Calculated properties

Within DFT-PBEsol, Sc3BSn (Pm-3m, #221) is found to have an isotropic shear modulus μ (Hill approximation) of 73.65 GPa, a modulus of elasticity (Hill average) of 173.3 GPa, a stiffness matrix element C11 of 209.8 GPa, a stiffness matrix element C12 of 28.92 GPa, a stiffness matrix element C44 of 64.17 GPa and a Poisson's ratio (Voigt–Reuss–Hill average) of 0.176.

wurtzite Si0.5Ge0.5 was studied in DFT-PBE, where its isotropic shear modulus μ (Hill approximation) equals 55.78 GPa, its modulus of elasticity (Hill average) equals 133.7 GPa and its energy per atom referenced to the Pmma structure equals 20.19 meV/atom.

Within MACE-MPA-0 (machine-learned potential), L12 HfIr3 is found to have an isotropic shear modulus μ (Hill approximation) of 152.5 GPa, a modulus of elasticity (Hill average) of 385.2 GPa, a stiffness matrix element C11 of 410.1 GPa, a stiffness matrix element C12 of 201.2 GPa, a stiffness matrix element C44 of 196.5 GPa and a Poisson's ratio (Voigt–Reuss–Hill average) of 0.263.

Within SevenNet-l3i5 (machine-learned potential), Zr4SiO10 (R-3m, #166) is found to have an isotropic shear modulus μ (Hill approximation) of 53.50 GPa, a modulus of elasticity (Hill average) of 149.2 GPa, a stiffness matrix element C11 of 292.3 GPa, a stiffness matrix element C12 of 203.0 GPa, a stiffness matrix element C13 of 201.2 GPa and a stiffness matrix element C33 of 318.7 GPa.

TaSi3C4 (P3m1, #156) was studied in PET-OMat-S (machine-learned potential), where its isotropic shear modulus μ (Hill approximation) equals 114.1 GPa, its modulus of elasticity (Hill average) equals 287.1 GPa, its stiffness matrix element C11 equals 389.9 GPa, its stiffness matrix element C12 equals 92.17 GPa, its stiffness matrix element C13 equals 98.73 GPa and its stiffness matrix element C33 equals 426.1 GPa.

Within PET-OMAD-S+D3(BJ) (machine-learned potential), Hf4S7Se (Pm) is found to have an isotropic shear modulus μ (Hill approximation) of 27.82 GPa, a modulus of elasticity (Hill average) of 69.30 GPa and a Poisson's ratio (Voigt–Reuss–Hill average) of 0.245.

Within PET-OMat-S+D3(BJ) (machine-learned potential), Mg2AsI (R3m) is found to have an isotropic shear modulus μ (Hill approximation) of 9.42 GPa, a modulus of elasticity (Hill average) of 25.16 GPa, a stiffness matrix element C11 of 58.70 GPa, a stiffness matrix element C12 of 33.27 GPa, a stiffness matrix element C13 of 8.38 GPa and a stiffness matrix element C33 of 33.02 GPa.

Within DFT (LDA), Tl2O3 (R-3c) (remark: doubtful) is found to have an isotropic shear modulus μ (Hill approximation) of 37.64 GPa, a modulus of elasticity (Hill average) of 103.0 GPa, a stiffness matrix element C11 of 228.2 GPa, a stiffness matrix element C12 of 141.7 GPa, a stiffness matrix element C13 of 93.56 GPa and a stiffness matrix element C33 of 134.9 GPa.

Within PET-MAD-S 1.6+D3(BJ) (machine-learned potential), ordered InP0.8Sb0.1As0.1 (Pm, #6) is found to have an isotropic shear modulus μ (Hill approximation) of 27.69 GPa, a modulus of elasticity (Hill average) of 72.45 GPa, a Poisson's ratio (Voigt–Reuss–Hill average) of 0.308, an empirical Vickers hardness estimate of 4.181 GPa, a polycrystalline longitudinal sound velocity of 4.468 km s⁻¹ and a transverse wave speed cT in a polycrystalline solid of 2.352 km s⁻¹.

Within PET-OMat-S+D3(BJ) (machine-learned potential), TaF5 (I4/m) is found to have an isotropic shear modulus μ (Hill approximation) of 18.31 GPa, a modulus of elasticity (Hill average) of 43.84 GPa, a stiffness matrix element C11 of 18.40 GPa, a stiffness matrix element C12 of 7.35 GPa, a stiffness matrix element C13 of 3.77 GPa and a stiffness matrix element C33 of 255.4 GPa.

Na2MgPbO4 (I-4m2, #119) (at 3 GPa) was studied in MACE-MPA-0 (machine-learned potential), where its isotropic shear modulus μ (Hill approximation) equals 62.01 GPa, its modulus of elasticity (Hill average) equals 152.3 GPa, its stiffness matrix element C11 equals 202.0 GPa, its stiffness matrix element C12 equals 50.21 GPa, its stiffness matrix element C13 equals 54.28 GPa and its stiffness matrix element C33 equals 132.8 GPa.

Ce4MnFe3Si4 (P-4m2, #115) was studied in PET-OMat-S (machine-learned potential), where its isotropic shear modulus μ (Hill approximation) equals 28.04 GPa, its modulus of elasticity (Hill average) equals 75.36 GPa, its stiffness matrix element C11 equals 162.8 GPa, its stiffness matrix element C12 equals 69.59 GPa, its stiffness matrix element C13 equals 45.91 GPa and its stiffness matrix element C33 equals 102.3 GPa.

CuAu-ordered GaP0.5As0.5 (P-4m2, #115) was studied in DFT (LDA), where its isotropic shear modulus μ (Hill approximation) equals 48.67 GPa, its modulus of elasticity (Hill average) equals 122.4 GPa, its stiffness matrix element C11 equals 157.9 GPa, its stiffness matrix element C12 equals 32.93 GPa and its stiffness matrix element C13 equals 61.37 GPa.

RuPtNi2Al4 (R-3m, #166) was studied in SevenNet-0 (machine-learned potential), where its isotropic shear modulus μ (Hill approximation) equals 32.08 GPa, its modulus of elasticity (Hill average) equals 90.80 GPa, its stiffness matrix element C11 equals 242.8 GPa, its stiffness matrix element C12 equals 155.6 GPa, its stiffness matrix element C13 equals 138.7 GPa and its stiffness matrix element C33 equals 254.5 GPa.

KNbS3 (R3m, #160) was studied in DFT-PBEsol, where its isotropic shear modulus μ (Hill approximation) equals 18.79 GPa, its modulus of elasticity (Hill average) equals 50.72 GPa, its stiffness matrix element C11 equals 98.37 GPa, its stiffness matrix element C12 equals 42.56 GPa and its stiffness matrix element C13 equals 37.42 GPa.

Within PET-OMat-S (machine-learned potential), PtPd2NiSi2 (P3m1, #156) is found to have an isotropic shear modulus μ (Hill approximation) of 49.35 GPa, a modulus of elasticity (Hill average) of 133.7 GPa, a stiffness matrix element C11 of 262.9 GPa, a stiffness matrix element C12 of 152.6 GPa, a stiffness matrix element C13 of 129.9 GPa and a stiffness matrix element C33 of 140.8 GPa.

RbSrBi (Imm2, #44) was studied in PET-MAD-S 1.6 (machine-learned potential), where its isotropic shear modulus μ (Hill approximation) equals 9.93 GPa, its modulus of elasticity (Hill average) equals 25.13 GPa, its Poisson's ratio (Voigt–Reuss–Hill average) equals 0.266, its polycrystalline longitudinal sound velocity equals 2.523 km s⁻¹, its transverse wave speed cT in a polycrystalline solid equals 1.426 km s⁻¹ and its Debye temperature (elastic) equals 134.4 K.

Ga3As2Sb (I-4m2) was studied in RPBE, where its isotropic shear modulus μ (Hill approximation) equals 33.56 GPa, its modulus of elasticity (Hill average) equals 82.44 GPa, its stiffness matrix element C11 equals 100.1 GPa, its stiffness matrix element C12 equals 17.32 GPa, its stiffness matrix element C13 equals 34.25 GPa and its stiffness matrix element C33 equals 82.90 GPa.

Within PET-OMat-S (machine-learned potential), Eu2CrMnBi4 (Imm2, #44) is found to have an isotropic shear modulus μ (Hill approximation) of 22.69 GPa, a modulus of elasticity (Hill average) of 55.32 GPa, a Poisson's ratio (Voigt–Reuss–Hill average) of 0.219, a polycrystalline longitudinal sound velocity of 2.657 km s⁻¹, a transverse wave speed cT in a polycrystalline solid of 1.594 km s⁻¹ and a Debye temperature (elastic) of 170.9 K.

Experimentally, LaSn3 (Pm-3m) has a Young's modulus of 64 GPa (nanoindentation), a C11 of 70.5 GPa (295 K, inelastic neutron scattering), a C12 of 42 GPa (295 K, inelastic neutron scattering) and a C44 of 33.5 GPa (295 K, inelastic neutron scattering). AuCu3-type LaSn3 was studied in PET-MAD-S 1.6 (machine-learned potential), where its isotropic shear modulus μ (Hill approximation) equals 20.60 GPa, its modulus of elasticity (Hill average) equals 54.06 GPa, its stiffness matrix element C11 equals 68.63 GPa, its stiffness matrix element C12 equals 37.48 GPa, its stiffness matrix element C44 equals 24.85 GPa and its Poisson's ratio (Voigt–Reuss–Hill average) equals 0.312.

WRu11 (R32, #155) was studied in PET-MAD-S 1.6 (machine-learned potential), where its isotropic shear modulus μ (Hill approximation) equals 139.8 GPa, its modulus of elasticity (Hill average) equals 356.0 GPa, its stiffness matrix element C11 equals 447.3 GPa, its stiffness matrix element C12 equals 177.3 GPa, its stiffness matrix element C13 equals 142.5 GPa and its stiffness matrix element C33 equals 537.0 GPa.

Within rigid-ion Morse (force field), Ti2SnO6 (C222, #21) is found to have an isotropic shear modulus μ (Hill approximation) of 12.92 GPa and a modulus of elasticity (Hill average) of 36.84 GPa.

CdZn5STe5 (P3m1, #156) was studied in DFT-PBEsol, where its isotropic shear modulus μ (Hill approximation) equals 21.06 GPa, its modulus of elasticity (Hill average) equals 55.44 GPa, its stiffness matrix element C11 equals 77.83 GPa, its stiffness matrix element C12 equals 37.46 GPa and its stiffness matrix element C13 equals 30.56 GPa.

ZrTaC2 (P4/mmm, #123) was studied in PET-OMat-S (machine-learned potential), where its isotropic shear modulus μ (Hill approximation) equals 186.8 GPa, its modulus of elasticity (Hill average) equals 454.1 GPa, its stiffness matrix element C11 equals 498.0 GPa, its stiffness matrix element C12 equals 180.0 GPa, its stiffness matrix element C13 equals 114.7 GPa and its stiffness matrix element C33 equals 581.6 GPa.

CdCu4O5 (Cm, #8) was studied in PET-OMat-S (machine-learned potential), where its isotropic shear modulus μ (Hill approximation) equals 15.65 GPa and its modulus of elasticity (Hill average) equals 44.52 GPa.

Within DFT-PBEsol, ordered Cd0.25Hg0.25Zn0.5Se (P3m1, #156) is found to have an isotropic shear modulus μ (Hill approximation) of 18.67 GPa, a modulus of elasticity (Hill average) of 50.44 GPa, a stiffness matrix element C11 of 78.74 GPa, a stiffness matrix element C12 of 43.64 GPa, a stiffness matrix element C13 of 39.47 GPa and a stiffness matrix element C33 of 106.7 GPa.

Measurements on GaN (P63mc) find a shear modulus of 118 GPa, a Young's modulus of 294 GPa and a Poisson's ratio of 0.23 (biaxial strain, survey of literature data, x-ray lattice strain). Within rev-vdW-DF2, rock-salt GaN (Fm-3m) is found to have an isotropic shear modulus μ (Hill approximation) of 143.8 GPa, a modulus of elasticity (Hill average) of 350.5 GPa, a stiffness matrix element C11 of 323.5 GPa, a stiffness matrix element C12 of 149.4 GPa, a stiffness matrix element C44 of 201.4 GPa and a Poisson's ratio (Voigt–Reuss–Hill average) of 0.218.

Within PET-OMat-S (machine-learned potential), CsNaAu2 (P4/mmm) is found to have an isotropic shear modulus μ (Hill approximation) of 9.12 GPa, a modulus of elasticity (Hill average) of 22.94 GPa, a stiffness matrix element C11 of 24.62 GPa, a stiffness matrix element C12 of 10.62 GPa, a stiffness matrix element C13 of 7.19 GPa and a stiffness matrix element C33 of 46.07 GPa.

Within GFN1-xTB (tight binding), ordered In0.2Ga0.8As (Imm2, #44) is found to have an isotropic shear modulus μ (Hill approximation) of 27.12 GPa and a modulus of elasticity (Hill average) of 70.56 GPa.

Sc2SiO5 (Cmc21) was studied in MACE-MPA-0 (machine-learned potential), where its isotropic shear modulus μ (Hill approximation) equals 72.17 GPa, its modulus of elasticity (Hill average) equals 189.1 GPa, its Poisson's ratio (Voigt–Reuss–Hill average) equals 0.310, its polycrystalline longitudinal sound velocity equals 8.638 km s⁻¹, its transverse wave speed cT in a polycrystalline solid equals 4.535 km s⁻¹ and its Debye temperature (elastic) equals 664.9 K.

ordered RuGe0.25Si0.75 (R3, #146) was studied in PET-OMat-S (machine-learned potential), where its isotropic shear modulus μ (Hill approximation) equals 83.02 GPa, its modulus of elasticity (Hill average) equals 217.0 GPa, its stiffness matrix element C11 equals 321.2 GPa, its stiffness matrix element C12 equals 133.3 GPa, its stiffness matrix element C13 equals 109.8 GPa and its stiffness matrix element C33 equals 335.4 GPa.

Within PBE+D3(BJ), Cd2SeTe (P3m1) is found to have an isotropic shear modulus μ (Hill approximation) of 12.66 GPa, a modulus of elasticity (Hill average) of 34.71 GPa and an energy per atom referenced to the R3m structure of 3.42 meV/atom.